Calculated properties

We ran WC on ZrTiN2 (zirconium titanium nitride) in P-6m2 (relaxed from P-6m2) and found that its density of states within about 0.2 eV of the Fermi level is 0.287 states/eV per atom.

We ran AM05 on ScAlN2 (scandium aluminum nitride) in R-3m (under uniaxial strain of +3% in the [11-20] direction) (remark: doubtful) and found that its electron effective mass is 0.36 m_e.

When TaVC2 (tantalum vanadium carbide) in P4/mmm is calculated with DFT-PBEsol, the density of states within about 0.2 eV of the Fermi level is 0.489 states/eV per atom, the mean Fermi velocity is 5.306 10⁵ m/s, the shear modulus (Hill average) is 226.6 GPa, the Young's modulus (Hill average) is 552.7 GPa, the elastic constant C11 is 622.7 GPa and the elastic constant C12 is 244.8 GPa.

When Li2NbSe2 (lithium niobium selenide) in P-4m2 (P-4m2 ordering, 33% unlike pairs) is calculated with MS2 (remark: doubtful: it includes the strain energy of another functional's geometry), the energy relative to the P-4m2 order with 67% unlike pairs is 26.32 meV/atom.

When orthorhombic silicon diphosphide in Pbam ([010], [001] shear strain component = +1.5%) is calculated with HSE06@PBE, the theoretical band gap is 1.85 eV. As measured, unstrained SiP2 (Pbam) has an optical gap of 1.89 eV (300 K, optical absorption).

When Rb12IClBr10 in C2/m (under 3 GPa) is calculated with TPSS, the theoretical smallest direct gap is 4.497 eV.

We ran MACE-MPA-0 (machine-learned potential) on L12 Pd3Co and found that its longitudinal speed of sound in a polycrystal is 4.829 km/s, its transverse speed of sound in a polycrystal is 2.548 km/s and its elastic Debye temperature is 347.1 K.

We ran DFT-PBEsol on TaRuRhCo intermetallic in Pmmm (under uniaxial strain of +3% in the [010] direction) and found that its longest distance from Ta to its first shell of neighbours is 2.713 Å and its mean transverse strain is -0.977 %.

We ran DFT-PBE on WAl4 intermetallic in Cm ((010) biaxial strain, ε = +1%) and found that its lattice constant a is 5.331 Å, its lattice constant b is 17.73 Å, its lattice constant c is 5.295 Å, its density is 5.898 g/cm³, its mean distance to the nearest neighbour is 2.636 Å and its shortest distance from W to its first shell of neighbours is 2.569 Å. In experiments on unstrained WAl4 (Cm), the density is 6.04 g/cm³ (X-ray).

When a sheet of GeSb2Te4 is calculated with DFT-PBE, the electron affinity is 4.06 eV.

When Ni2GeSi in Pmc21 (+1.5% biaxial strain in the (001) plane) is calculated with PBE+rVV10L, the density of states within about 0.2 eV of the Fermi level is 0.316 states/eV per atom, the energy relative to the unstrained cell is 3.975 meV/atom and the mean in-plane stress, positive in tension is 3.474 GPa.

We ran MACE-MPA-0 (machine-learned potential) on Fe4Co3Mn intermetallic in P4/mmm (remark: without LO-TO splitting) and found that its highest zone-center phonon is 243 cm-1.

We ran DFT-PBE on L12 Pt3Fe in Pm-3m (remark: not the ground state) and found that its bulk modulus is 228 GPa.

We ran DFT-r2SCAN on YAl3O6 (yttrium aluminum oxide) in C2/m ((001) biaxial strain, ε = -2.4%) and found that its lattice constant a is 10.42 Å, its lattice constant b is 3.177 Å, its lattice constant c is 6.929 Å, its density is 4.015 g/cm³, its mean distance to the nearest neighbour is 1.812 Å and its shortest distance from Y to its first shell of neighbours is 2.206 Å.

When Pb2HfZrO6 (lead hafnium zirconium oxide) in I4mm is calculated with DFT-PBEsol, the electron effective mass is 0.32 m_e.

We ran PBE+D3(BJ) on TaPtSe4 in C2/c (-0.75% uniaxial strain along [010]) and found that its volume is 21.3 Å³/atom.

When MoSSe in Cm is calculated with HSE06@PBE, the theoretical band gap is 1.18 eV. When MoSSe (P3m1) is measured, the optical gap is 1.68 eV (film, 1 layer, photoluminescence).

When RuCo4Si10 in I4/mmm is calculated with PET-OMat-S (machine-learned potential), the shear modulus (Hill average) is 66.46 GPa, the Young's modulus (Hill average) is 175.7 GPa, the elastic constant C11 is 244.8 GPa, the elastic constant C12 is 102.0 GPa, the elastic constant C13 is 140.3 GPa and the elastic constant C33 is 226.0 GPa.

We ran MACE-MPA-0 (machine-learned potential) on NbV2CN2 in Pm (remark: without LO-TO splitting) and found that its highest zone-center phonon is 619 cm-1.

When CV2 in P-3m1 (+2.25% (0001) biaxial strain, out-of-plane dimension fixed) is calculated with GFN1-xTB (tight binding), the lowest optical phonon at the zone centre (negative if imaginary) is 142.9 cm⁻¹.

When ScIn3C3 (scandium indium carbide) in P-6m2 is calculated with DFT-r2SCAN, the formation energy is 0.85 eV/atom.

We ran DFT-PBE on Zr2HfO6 (zirconium hafnium oxide) in P-3m1 (under 10 GPa) and found that its lattice constant a is 3.567 Å, its lattice constant c is 8.738 Å, its density is 7.881 g/cm³, its mean distance to the nearest neighbour is 2.181 Å, its shortest distance from O to its first shell of neighbours is 2.175 Å and its longest distance from O to its first shell of neighbours is 2.191 Å.

We ran GFN1-xTB (tight binding) on WSi3C4 in P3m1 (+0.75% biaxial strain in the (0001) plane) and found that its density of states within about 0.4 eV of the Fermi level is 0.214 states/eV per atom.

We ran DFT-HSE06 on a two-dimensional crystal of TiSnS4 (titanium tin sulfide) and found that its ionization potential is 7.00 eV.

We ran PET-OMat-S (machine-learned potential) on Be2PdZnAl2 intermetallic in Pm and found that its lowest optical phonon at the zone centre (negative if imaginary) is -135.0 cm⁻¹.

We ran PBE+D3(BJ) on copper monoselenide in P63/mmc and found that its density is 7.236 g/cm³, its mean distance to the nearest neighbour is 2.555 Å, its lattice constant a is 3.809 Å, its lattice constant c is 5.206 Å and its shortest distance from Cu to another atom is 2.555 Å. In the lab, CuSe (klockmannite, P63/mmc) shows a density of 6.122 g/cm³ (298 K, X-ray density).

We ran GFN1-xTB (tight binding) on InGa2N3 (indium gallium nitride) in P63mc ((0001) biaxial strain, ε = -1.5%) and found that its volume is 14.0 Å³/atom.

When a two-dimensional crystal of AlVSe4 (aluminum vanadium selenide) is calculated with SCAN (remark: doubtful: it includes the strain energy of another functional's geometry), the formation energy is -0.65 eV/atom.

When InGa3P4 in R3m (+3% biaxial strain in the (0001) plane) is calculated with PET-OMAD-S (machine-learned potential), the energy relative to the unstrained cell is 17.91 meV/atom and the mean in-plane stress, positive in tension is 4.308 GPa.

When Si5C3 in Cm (-2.4% biaxial strain in the (001) plane, other dimensions held) is calculated with DFT-r2SCAN, the density of states within about 0.2 eV of the Fermi level is 0.108 states/eV per atom and the mean in-plane stress, positive in tension is -9.267 GPa.

We ran DFT-PBEsol on AlScGa4In2S12 in P1 and found that its theoretical band gap is 1.15 eV.

We ran PET-MAD-S 1.6 (machine-learned potential) on WMoO6 in P4/n and found that its volume is 13.7 Å³/atom.